Simulation summary

- Pt1 Ti1 Zn1 (space group Cmcm): rMS-RPBEl formation energy -0.76 eV/atom
- ordered Rb0.5K0.5Br (space group R-3m): BEEF-vdW formation energy -1.97 eV/atom
- Cu1 Nb1 Ru1 Ta1 (space group P2/m): MACE-MPA-0 (machine-learned potential) formation energy -0.07 eV/atom
- TiNb3V2Bi2 (space group I4mm): r2SCAN formation energy 0.11 eV/atom
- H6 Ir1 K1 Na1 Rb1 (space group F-43m): RPA@r2SCAN formation energy -0.31 eV/atom
- Pd1 Rh3 (space group P4/mmm): r2SCAN formation energy 0.05 eV/atom
- Ca2GeSe3 (space group P-3m1): r2SCAN formation energy -1.55 eV/atom
- Hg1 Se1 Sn1 (space group P3m1): optPBE-vdW formation energy -0.26 eV/atom
- Hf1 Mo2 N4 Nb1 (space group Pmm2): HSE06 (remark: doubtful: it includes the strain energy of another functional's geometry) formation energy -0.88 eV/atom
- Cu1 Hf2 N1 Zr1 (space group P4/mmm): r2SCAN+SOC formation energy -0.76 eV/atom
- strontium hafnate (space group R-3c): TPSS formation energy -3.46 eV/atom; vs experimental value: SrHfO3 (Pnma): formation enthalpy -1784 kJ/mol, or -3.697 eV/atom (298 K, Kubaschewski's thermochemical tables)
- MoRu3 (space group Pmm2): HSE06 (remark: doubtful: it includes the strain energy of another functional's geometry) formation energy -0.01 eV/atom
- Au1 Cs2 Sb1 (space group Cmcm): r2SCAN formation energy -0.64 eV/atom
- VNb5N6 (space group R32): OFR2 formation energy -1.39 eV/atom
- Y3PdZn2 (space group P4/mmm): PET-OMat-S (machine-learned potential) formation energy -0.56 eV/atom
- ordered Sr0.5Ca0.5O2 (space group C2): r2SCAN+rVV10 (remark: doubtful: it includes the strain energy of another functional's geometry) formation energy -2.21 eV/atom